Calculations on La₅Ge₃ (P6₃/mcm) with PET-OMat (a learned potential that was trained on PBE), at its own relaxed structure and not DFT's yield a volume per atom of 30.5 Å3/atom.

Calculations on Pb₄(BO₃)₂(SO₄) (P2₁/c) with r2SCAN yield an E_f of -1.80 eV/atom.

Calculations on In₄Se₃ (Pnnm) with B3LYP (remark: it relaxed far from the starting structure) yield a θD of 142 K. When In4Se3 (Pnnm) is measured, the Debye temperature is 198 K (from elastic constants, ultrasonic pulse-echo).

With SCAN, we obtain for BaMnF₄ (Cmc2₁) an incompressibility of 59 GPa.

Calculations on ceria (CeO₂) with revPBE yield a top Γ-point phonon frequency ν_max with the long-range dipole-dipole (LO-TO) correction of 498 cm⁻¹ and a longitudinal-optical (LO) phonon frequency at the Brillouin zone center of 498 cm⁻¹. Measurements on it find a zone-centre LO phonon of 597 cm⁻¹ (fluorite).

Calculations on chalcopyrite LiInTe₂ (on the r2SCAN+rVV10 structure) with B3LYP yield a computed bandgap energy of 2.61 eV. Measurements on it find a band gap of 1.5 eV (tetragonal, direct).

With r2SCAN+U+rVV10, we obtain for TiOCl (Pmmn) a volume per atom of 17.1 Å3/atom. As measured, it has a volume of 17.14 Å³/atom (diffraction).

With HSEsol, we obtain for zircon-type ScPO₄ a volume per atom of 10.2 Å3/atom. Measurements on it find a volume of 10.50 Å³/atom (diffraction).

Calculations on Heusler Co2MnSi (Fm-3m) with MS2 yield a magnetic moment of 1.25 Bohr magnetons per atom. Experimentally, it has a saturation moment per atom of 1.23 μB (L2_1 Heusler).

Calculations on RbCu₂VS₄ (Ama2) with B3LYP yield a cell length a of 7.734 Å, a unit cell dimension b of 18.955 Å and a c lattice constant of 5.540 Å. Experiment gives it a = 7.382, b = 18.187, c = 5.413 Å (293 K, diffraction, on the paper's own axes).

With vdW-DF3-opt2, we obtain for layered perovskite Sr₂RuO₄ (I4/mmm) a spin moment of ruthenium of 0.46 μB.

With r2SCAN0, we obtain for CaCuP₂O₇ (P2₁/c) (remark: in its own antiferromagnetic order) a magnetic moment of 0.00 Bohr magnetons per atom.